Within CHGNet 0.3.0 (machine-learned potential), MnFeGe (space group P6<sub>3</sub>/mmc) (biaxially strained by -1% in the (0001) plane) is found to have an average volume per atom of 12.3 Å^3/atom.

CsLiZnF4 (space group P4/mmm) (at 6 GPa) was studied in PBE+D3, where its hole effective mass m<sub>h</sub>* harmonically averaged over directions equals 1.394 m0.

Within r2SCAN, CaCN2 (space group R-3m) (-1% biaxial strain in the (0001) plane) is found to have an effective mass of electrons of 0.59 m0.

Within MACE-MPA-0+D3(BJ) (machine-learned potential), SiS2-type beryllium chloride (biaxially strained by -1% in the (100) plane) is found to have an E(ε) − E(0) of 0.681 meV per atom and an average in-plane stress (tensile positive) of -0.494 GPa.

Within PBEsol, Zn<sub>3</sub>InAlO<sub>6</sub> (space group R3m) (+2% axial strain in the [0001] direction) is found to have an average Poisson strain of -0.606 %.

As measured, unstrained Si2N2O (Cmc21) has a volume of 11.76 Å³/atom (diffraction). Within PET-OMat-S+D3(BJ) (machine-learned potential), Si2N2O (space group Cmc21) (-3% biaxial strain in the (010) plane) is found to have an average volume per atom of 11.3 Å^3/atom.

In experiments on unstrained NaCrSe2 (R-3m), the ordered moment is 2.3 μB (for Cr, neutron diffraction). Within PW91, NaCrSe<sub>2</sub> (space group R-3m) (biaxially strained by +1% in the (0001) plane) is found to have a maximum atom-resolved spin moment of 3.308 Bohr magnetons, an E(ε) − E(0) of 1.456 meV per atom and an average in-plane stress (tensile positive) of 1.071 GPa.

Within PBE, elpasolite Cs<sub>2</sub>KInF<sub>6</sub> (space group Fm-3m) is found to have a calculated electronic band gap of 5.47 eV.

Tl4FeF7 (space group F-43m) was studied in PBE+U, where its unit-cell edge length a equals 10.63 Å.

Within PBE, Ca2WMoO8 (space group C2) (-0.5% biaxial strain in the (010) plane) (remark: doubtful) is found to have an effective mass of electrons of 3.78 m0.

Within SevenNet-0 (machine-learned potential), La<sub>2</sub>Co<sub>3</sub>AuSi<sub>4</sub> (space group P-4m2) is found to have a formation energy from the elements of -0.68 eV/atom.

Na<sub>2</sub>CaOF<sub>2</sub> (space group P4/mmm) (biaxially strained by +0.5% in the (001) plane) was studied in PET-OMat-S+D3(BJ) (machine-learned potential), where its E(ε) − E(0) equals 0.259 meV per atom and its average in-plane stress (tensile positive) equals 0.497 GPa.

In2PSb (space group Cm) was studied in LDA, where its average volume per atom equals 23.1 Å^3/atom.

Within PET-OMat-S (machine-learned potential), CuCoNi<sub>2</sub>Al<sub>4</sub> (space group Pmmm) is found to have an average volume per atom of 12.2 Å^3/atom.

Measurements on Nb3Sn (Pm-3n) find a band gap of 0 eV (A15, a metal, no gap). Within rSCAN, A15 niobium-tin is found to have a calculated electronic band gap of 0.00 eV.

In experiments on ZrSiO4 (I41/amd), the volume is 10.88 Å³/atom (diffraction). Within r2SCAN, ZrSiO<sub>4</sub> (zirconium silicate) (space group Cmmm) is found to have an average volume per atom of 10.3 Å^3/atom.